Crystal  Space group  System  observed  Method  Remark  Result
CaCd2ZnO4  P3m1, #156  -  -  PBE+D3(BJ)  doubtful: it includes the strain energy of another functional's geometry  heat of formation -1.57 eV atom⁻¹
ScAlN2  P3m1, #156  -  -  GW (G0W0 from PBE)  -  calculated direct gap E_g,dir 4.538 eV
wurtzite cadmium telluride  -  -  CdTe (F-43m): highest zone-centre phonon 141 cm⁻¹ (Raman scattering)  PET-OMat-S+D3(BJ) (machine-learned potential)  without LO-TO splitting  highest phonon wavenumber at q = 0 (without LO–TO splitting) 148 cm^-1
MgCu2-type lanthanum dialuminide  -  -  Debye temperature 352 K (calorimetric, low-temperature heat capacity)  vdW-DF-cx  -  Poisson's ratio (Voigt–Reuss–Hill average) 0.226; polycrystalline longitudinal sound velocity 5.268 km/s; transverse acoustic velocity v_T in polycrystalline form 3.134 km/s; Debye temperature (elastic) 368.4 K
NaLiSbNbS6  R3  -  -  MACE-MPA-0 (machine-learned potential)  without LO-TO splitting  highest phonon wavenumber at q = 0 (without LO–TO splitting) 335 cm^-1
Ta2AsP  Imm2, #44  +1% [010] uniaxial strain, lateral dimensions fixed  -  MACE-MPA-0 (machine-learned potential)  -  strain energy 1.821 meV atom⁻¹; axial stress under uniaxial loading (tensile positive) 3.481 GPa
Au2AgCu  Fm-3m, #225  -  -  GGA-PBE  -  V/N 16.7 Å^3/atom
Si3Ge3N8  C2, #5  -  -  GGA-PBEsol  -  unit-cell parameter a 9.368 angstrom; b 6.640 angstrom; lattice constant c 6.578 angstrom; calculated density 4.709 g/cc; average distance from each atom to its closest neighbor 1.764 angstrom; lattice angle β of the conventional cell 134.5 deg
Ba3Ti2SnO9  Pmm2, #25  +1.5% uniaxial strain parallel to [010]  -  GGA-PBEsol  -  V/N 13.2 Å^3/atom
BaSrTa2O6  Amm2  -  -  MACE-MPA-0 (machine-learned potential)  -  V/N 13.9 Å^3/atom
Sr2SmIn  Fm-3m, #225  -  -  PET-OMat-S (machine-learned potential)  -  min. optical phonon freq. at Γ (imag. as negative) 45.22 cm^-1
AuCNS  P63mc  -  -  GGA-PBE  -  m_e* 0.49 m₀
CoAg  R-3m, #166  -  -  r2SCAN meta-GGA  -  electronic DOS g(E_F) 0.501 states/eV per atom; average band velocity magnitude at E_F 5.789 10⁵ m/s; spin polarisation of the electronic states near the Fermi level -49.64 %; maximum site-projected spin moment 2.023 μ_B
barium iron niobate (Ba2FeNbO6)  P4/mmm, #123  under an applied pressure of 7.5 GPa  -  r2SCAN meta-GGA  -  unit-cell parameter a 3.985 angstrom; lattice constant c 8.102 angstrom; calculated density 6.704 g/cc; average distance from each atom to its closest neighbor 2.125 angstrom; mean distance between the iron site and the 6 closest atoms 2.030 angstrom
FePt2Ni  P4/mmm, #123  -  -  DFT-LDA  not the ground state  bulk modulus K 263 GPa
CaCrMoO6  P312  on the lattice of CaTiMoO6  -  DFT-LDA  -  density of states within about 0.2 eV of the Fermi energy 0.549 states/eV per atom; spin polarisation of the electronic states near the Fermi level 100 %; maximum site-projected spin moment 1.752 μ_B
TiCrCSi  R3m, #160  -  -  GGA-PBEsol  -  density of states within about 0.2 eV of the Fermi energy 0.963 states/eV per atom; average band velocity magnitude at E_F 2.332 10⁵ m/s
Cs2CdSeSO6  R3m, #160  -  -  r2SCAN meta-GGA  -  V/N 18.3 Å^3/atom
tantalum pentoxide (Ta2O5)  Cmmm, #65  -  -  GGA-PBE  without LO-TO splitting  highest phonon wavenumber at q = 0 (without LO–TO splitting) 833 cm^-1
SnGeSi4O12  C2, #5  -2% isotropic strain within the (001) plane  -  GGA-PBE  -  maximum first-shell bond length around silicon 1.642 angstrom; perpendicular strain ε_⊥ along the (001) normal 0.343 %
CoPd  P-6m2  -  -  GGA-PBE  -  heat of formation 0.11 eV atom⁻¹
pyrite-type rhodium ditelluride  -  -  volume 22.27 Å³/atom (diffraction)  PET-OMat-S (machine-learned potential)  -  V/N 23.1 Å^3/atom
NiAs-type chromium antimonide  -  +3.6% isotropic strain within the (10-10) plane  unstrained CrSb (P63/mmc): band gap 0 eV (a metal, no gap)  WC  -  calculated band gap 0.00 eV
MgSn3Zn2O6  Pm, #6  -  -  MACE-MPA-0+D3(BJ) (machine-learned potential)  -  bulk modulus K 68 GPa
WRe2S3Se3  -  atomically thin sheet, +2% in-plane biaxial strain  -  HSE06@PBE  -  calculated band gap 0.94 eV
W2S3Te  Imm2, #44  -0.5% uniaxial strain parallel to [100]  -  rev-vdW-DF2  -  strain energy 0.324 meV atom⁻¹; axial stress under uniaxial loading (tensile positive) -1.012 GPa
indium (In)  I-43d, #220  -  In (I4/mmm): band gap 0 eV (a metal, no gap)  GGA-PBEsol  -  calculated band gap 0.00 eV
Nb3Ag  Pm-3m, #221  -  -  GGA-PBE  without LO-TO splitting  highest phonon wavenumber at q = 0 (without LO–TO splitting) 214 cm^-1
InAl7N8  P4/mmm, #123  +3% isotropic strain within the (001) plane  -  HSE06@PBE  -  calculated band gap 3.69 eV
Mg2Cd4S3Se3  P3m1, #156  -  -  HSE06@PBE  -  calculated band gap 1.86 eV
Ga5AlN6  P3m1  -3.6% biaxial strain in the (10-10) plane, other dimensions held  -  r2SCAN meta-GGA  -  min. optical phonon freq. at Γ (imag. as negative) 78.59 cm^-1; average electronic part of the relative permittivity 4.957; directionally averaged long-wavelength refractive index 2.226
CaCdBr4  P2/m, #10  +3% uniaxial strain parallel to [001]  -  PBE+D3(BJ)  -  unit-cell parameter a 6.235 angstrom; b 4.068 angstrom; lattice constant c 7.283 angstrom; calculated density 4.244 g/cc; average distance from each atom to its closest neighbor 2.830 angstrom; shortest Ca–X distance (X in the first shell) 2.880 angstrom